Calculated properties

| crystal | space group | system | theory | remark | result | expt. |
|---|---|---|---|---|---|---|
| tetragonal GeSi₆C₇ | I4̄m2 | - | PBE | - | m_h* (harmonic average over directions) 0.488 m₀ | - |
| Cr3Si-type PtV₃ | - | - | revPBE | - | electronic density of states near the Fermi level (within about 0.2 eV) 1.384 states/eV per atom | - |
| monoclinic ordered TiSi₀.₆₂₅Ge₀.₃₇₅ | C2/m | (100) biaxial strain, ε = -1% | PBE | doubtful: the average over energy may be far from the value at the Fermi level itself, and can even change the other way | electronic density of states near the Fermi level (within about 0.4 eV) 0.574 states/eV per atom | - |
| Mg14SnSb | Amm2 | +2.4% biaxial strain in the (001) plane, other dimensions held | PET-MAD-S 1.6 (machine-learned potential) | - | E(ε) − E(0) 7.605 meV/atom; average in-plane stress (tensile positive) 2.117 GPa | - |
| tetragonal Al₂In | I4/mmm | at p = 12 GPa | PBE | - | electronic density of states near the Fermi level (within about 0.2 eV) 0.396 states/eV per atom | - |
| monoclinic SnCdAgIr | P2₁ | (100) biaxial strain, ε = -1.6% | PBE | - | V/N 18.9 A^3/atom | - |
| wurtzite aluminum nitride | - | - | PET-OMat-S (machine-learned potential) | - | V/N 10.6 A^3/atom | volume 10.43 Å³/atom (diffraction) |
| ordered WS₁.₅Se₀.₅ | - | atomically thin sheet | r²SCAN | doubtful | ionisation energy 5.50 eV | - |
| trigonal ordered GaTe₀.₁₂₅Se₀.₈₇₅ | P3m1 | (0001) biaxial strain, ε = -0.8% | PBEsol+D3 | - | average electron effective mass 0.10 m₀ | - |
| rhombohedral Pb₅C₄Ge | R3m | at p = 1 GPa | r²SCAN | - | electronic density of states near the Fermi level (within about 0.2 eV) 0.180 states/eV per atom | - |
| GaAuSSe | - | atomically thin sheet | PBEsol | - | average distance from each atom to its closest neighbor 2.407 Å; vertical distance between the top and bottom atoms 4.047 Å; a 3.926 Å; average distance from the Au site to its 4 nearest neighbors 2.355 Å | - |
| monoclinic FeMnB₈ | P2/m | ε = -3% along [001], all other strain components zero | PBE | - | electronic density of states near the Fermi level (within about 0.2 eV) 0.161 states/eV per atom; spin polarization near the Fermi level -14.54 %; largest local spin magnetic moment μ_spin 0.460 Bohr magnetons; uniaxial stress (tension positive) -28.33 GPa | - |